Simulation summary

formula & space group & functional & result & lab value \\
\hline
Co$_2$MnV$_3$(PO$_4$)$_6$ & P1 & r2SCAN+U & net spin moment 0.39 Bohr magnetons per atom & - \\
Rb2WBr6 & C2/m & r2SCAN+U+rVV10 & V/N 31.9 Å^3/atom & Rb2WBr6 (Fm-3m): volume 32.06 Å³/atom (diffraction) \\
SrGdCuTeS$_2$ & Cmcm & r2SCAN+rVV10 & hole mass along the a-axis 0.23 m_0; hole mass parallel to the c-axis 1.2 m_0 & - \\
YIrInGa$_4$ & P4/mmm & r²SCAN & heat of formation -0.58 eV atom⁻¹ & - \\